{"formula": "Ba2Ag7", "sg": "R-3m", "xc": "r2SCAN meta-GGA", "computed E_g [eV]": 0.0}
{"formula": "ZnNiGeO4", "sg": "P4_122", "xc": "r²SCAN+U", "density [g/cc]": 6.06, "energy relative to the most stable decomposition products [meV atom⁻¹]": -27}
{"formula": "Cu8AlSi2", "sg": "Immm", "case": "(001) surface", "xc": "r2SCAN meta-GGA", "specific surface energy [J/m^2]": 1.4}
{"formula": "Ag2HgSiTeSe3", "sg": "P1", "xc": "r²SCAN+rVV10", "density [g/cc]": 6.46, "energy relative to the most stable decomposition products [meV atom⁻¹]": 41, "cohesive energy [eV atom⁻¹]": 3.06}
{"formula": "Sc2GaTe", "sg": "P6_3/mmc", "xc": "HSE06 hybrid DFT", "computed E_g [eV]": 0.0}
{"formula": "CuTiF6", "sg": "P-1", "case": "(010) surface", "xc": "r²SCAN+U+rVV10", "ionization potential (IP) [eV]": 9.1}
{"formula": "BiInO4", "sg": "P21/c", "case": "(11-2) surface", "xc": "r2SCAN meta-GGA", "specific surface energy [J/m^2]": 1.1}
{"formula": "TaV5C4", "sg": "C2/m", "case": "interstitial S", "xc": "r2SCAN meta-GGA", "binding energy E_b of one inserted S atom [eV]": 0.23, "relaxation volume of one S interstitial [Å³]": 11.1, "S-induced change in net cell magnetic moment (one atom added) [Bohr magnetons]": 0.00}
{"formula": "Na2MgBr2Cl2", "sg": "Pbam", "case": "(121) surface", "xc": "r²SCAN+rVV10", "specific surface energy [J/m^2]": 0.3}
{"formula": "CrZr31N32", "sg": "Pm-3m", "xc": "r2SCAN meta-GGA", "computed E_g [eV]": 0.0}
{"formula": "L12 LaPd3", "sg": "Pm-3m", "xc": "r2SCAN meta-GGA", "mean atomic volume [Å^3/atom]": 19, "expt.": "volume = 18.98 Å³/atom (diffraction)"}
{"formula": "Sm11Mg9Ni4", "sg": "Cmmm", "case": "(010) surface plane", "xc": "RPBE", "ΔE_H (RPBE) [eV]": -0.59, "ΔE_S (RPBE) [eV]": -3.57, "RPBE adsorption energy of H relative to that of S [eV]": 2.98}